Calculated properties

Calculations on rhombohedral ordered MgTe0.5Se0.5 (R3m, No. 160) with r2SCAN+rVV10 yield a bulk elastic modulus of 43 GPa. With r²SCAN, we obtain for tetragonal ReRh2Pt2 (I4/mmm, No. 139) a bulk elastic modulus of 292 GPa. With r²SCAN, we obtain for hexagonal Mg5Pd (P-62m, No. 189) a bulk elastic modulus of 56 GPa. With r²SCAN, we obtain for orthorhombic HfMnSi (Pnma, No. 62) a bulk elastic modulus of 137 GPa. With r2SCAN+U, we obtain for triclinic Fe9O10 (P-1, No. 2) a bulk elastic modulus of 165 GPa. Calculations on tetragonal zinc manganite (I4_1/amd, No. 141) with r2SCAN+U yield a bulk elastic modulus of 157 GPa. In experiments on it, the bulk modulus is 197 GPa (powder, high-pressure X-ray diffraction). Calculations on monoclinic NiVO4 (C2/m, No. 12) with r2SCAN+U yield a bulk elastic modulus of 100 GPa. With r²SCAN, we obtain for orthorhombic Y3Pd (Pnma, No. 62) a bulk elastic modulus of 54 GPa. Calculations on Ni3Sb2Te2 (Cm) with GGA-PBEsol yield a bulk elastic modulus of 93 GPa. Calculations on tetragonal Mg3Rh5B2 (P4/mbm, No. 127) with r²SCAN yield a bulk elastic modulus of 163 GPa. Calculations on monoclinic Sc6O5 (C2/m, No. 12) with r²SCAN yield a bulk elastic modulus of 166 GPa. Calculations on monoclinic Sr2Ru3O8 (C2/m, No. 12) with r2SCAN+U yield a bulk elastic modulus of 127 GPa. With r²SCAN, we obtain for orthorhombic Nb4BeC2 (Cmcm, No. 63) a bulk elastic modulus of 228 GPa. With r2SCAN+U, we obtain for Rb2MnO4 (Pnma) a bulk elastic modulus of 29 GPa. With r²SCAN, we obtain for Zn2Sn2As3P (C2) a bulk elastic modulus of 65 GPa. Calculations on tetragonal TiTaO4 (I4_1md, No. 109) with r2SCAN+U yield a bulk elastic modulus of 225 GPa.